Within DFT-PBEsol, the (110) surface of RuIr2Co in P4/mmm (3.8 Å film) (remark: doubtful) is found to have a net spin moment of 0.33 μ_B/atom. A neutral native Hf interstitial in HfZrInAl in P4mm (32-atom supercell) was studied in DFT-r2SCAN, where its maximum atomic displacement in the host lattice equals 0.675 angstrom. Substitutional Sb on the Se site (site 1 of 4) in In₃GaSe₄ in P6̄m2 (1/24 substitution) was studied in HSE06+D3(BJ) (remark: doubtful), where its total spin moment m_s of the cell equals 1 μB. Within optB88-vdW, a neutral N interstitial in Y₂Pt₈P in Cm (33 atoms per supercell, pure elements as reference) (remark: doubtful: it includes the strain energy of another functional's geometry) is found to have a defect formation energy of 1.29 eV. Within HSE12s, the (11-20) surface of Nb2CSb in R-3m (11.4 Å film) is found to have a calculated energy gap of 0.00 eV. Within HSE03, Ba₈AuN₂ in P1̄ is found to have an average DOS within approximately ±0.4 eV of the Fermi level of 0.775 states/eV per atom. LaCoBC in Cc was studied in MACE-MPA-0 (machine-learned potential), where its VRH shear modulus G equals 57.13 GPa, its Hill Young's modulus E_H equals 151.5 GPa, its maximum phonon frequency at Γ (simulation cell) equals 1112 1/cm, its mixing enthalpy with respect to Cc LaCoC₂ and Cc LaCoB₂ equals -45.20 meV per atom, its ν_VRH equals 0.326 and its polycrystalline longitudinal sound velocity equals 5.825 km/s. A neutral Hf vacancy (site 5 of 5) in Hf12In3Ga in P4/mmm (32-atom cell) was studied in DFT-r2SCAN, where its mean outward relaxation of the nearest neighbours around the defect equals -0.018 angstrom and its maximum atomic displacement in the host lattice equals 0.068 angstrom. AlGaSeSTe in Cc was studied in DFT-PBEsol (remark: doubtful: two programs disagree under PBEsol), where its strong-absorption onset (α = 10 μm⁻¹) equals 2.589 eV. A neutral Ni monovacancy in hexagonal AgNiO₂ in P6₃/mmc (32 atoms per supercell, pure elements as reference) was studied in DFT-PBEsol (remark: doubtful), where its defect formation energy equals 2.92 eV. Within DFT-PBEsol, a film, in (010) orientation, of Ru₂Si (thickness t ≈ 8 Å) is found to have an average DOS within approximately ±0.2 eV of the Fermi level of 0.764 states/eV per atom. Within PET-OMat-S (machine-learned potential), the (110) surface of MnFe2Ni3 in Amm2 (6.1 Å film) is found to have an E_surf of 2.36 J/m^2. Within HSE03, the (101̄0) facet of Ca₂PdAl₃ in P6₃/mmc (14.5 Å thick film) (remark: doubtful: it includes the strain energy of another functional's geometry) is found to have an E_surf of 0.83 J/m^2. A freestanding sheet of In₃GaTe₂Se₂ was studied in SCAN (remark: doubtful: it includes the strain energy of another functional's geometry), where its formation energy from the elements equals -0.48 eV per atom. A neutral Cu vacancy (site 4 of 5) in NiAgCu5 in I4mm (35-atom cell) was studied in DFT-PBEsol, where its average DOS within approximately ±0.4 eV of the Fermi level equals 0.586 states/eV per atom. Within DFT-PBEsol, the (010) facet of Ba₃MgGe₂ in Ibam (7.7 Å thick film) is found to have a calculated smallest direct gap of 0.437 eV. Substitutional Ni on the Au site (site 1 of 2) in Au₃Ag₁₂Cu in P4/mmm (1/6 substitution) was studied in DFT-PBEsol, where its substitution energy equals 0.97 eV. Within DFT-HSE06, a Na substitutional in hcp Ag in P6₃/mmc (1/36 substitution) is found to have an average DOS within approximately ±0.4 eV of the Fermi level of 0.236 states/eV per atom. Within HISS, the (010) facet of BaScAuS₃ in P2₁/m (9.8 Å thick film) is found to have a calculated smallest direct gap of 2.484 eV. Within DFT-HSE06, neutral antisite Ir on the Rh sublattice (next to 2 Ir and 10 Rh) in IrRh₃ in Pmmm (32-atom supercell) is found to have an average DOS within approximately ±0.4 eV of the Fermi level of 0.888 states/eV per atom. Within DFT-PBEsol, the (101̄1) facet of Ru (4.1 Å thick film) is found to have an E_surf of 3.17 J/m^2. MgAg₂AsS₄ in I4̄ was studied in mBEEF, where its average DOS within approximately ±0.4 eV of the Fermi level equals 0.312 states/eV per atom. The (100) facet of IrSi in P2₁/c (16.8 Å thick film) was studied in optPBE-vdW, where its E_vac − E_F equals 5.16 eV. Experiment gives IrSi (Pnma) a work function of 5.08 eV (photoemission in UHV). The (100) facet of Cd₂HgS₂Se in Cmc2₁ (12.6 Å thick film) was studied in DFT (LDA), where its conduction band minimum below the vacuum level equals 4.87 eV. Within DFT-HSE06, RhAgAuZn₃ in I4/mmm is found to have a calculated energy gap of 0.00 eV. Within HSE06+D3(BJ), substitutional Sb on the S site (site 1 of 2) in 4Hb-TaS₂ (1/24 substitution) is found to have a substitution energy of 2.19 eV. In₅P₃As₂ in C2 was studied in DFT-PBEsol, where its lowest ω_opt(Γ) (< 0 if imaginary) equals 63.25 1/cm. The (001) facet of K₂TlVSe₄ in I4̄2m (7.6 Å thick film) was studied in BEEF-vdW, where its calculated smallest direct gap equals 1.424 eV. Within DFT-PBEsol, Co₅RuGe₂Si in Amm2 is found to have a formation energy from the elements of -0.20 eV per atom. Within DFT-r2SCAN, neutral antisite Cd on the Zn sublattice in Mg₄CdZnO₆ in C2/m (48-atom supercell) is found to have a mean outward relaxation of the nearest neighbours around the defect of 0.102 angstrom and a maximum atomic displacement in the host lattice of 0.109 angstrom. Within DFT-r2SCAN, the (010) surface of Ca2N2I in C2/c (4.1 Å film) is found to have an average nearest-neighbor distance ⟨d_NN⟩ of 2.100 angstrom, a film thickness t from the outermost nuclear positions of 2.773 angstrom and a closest atom–atom distance of 1.342 angstrom. Within r2SCAN+SOC, the (010) facet of Hf₃Rh₂CuGaAl₂ in Amm2 (6.2 Å thick film) (remark: doubtful) is found to have an average DOS within approximately ±0.2 eV of the Fermi level of 0.796 states/eV per atom.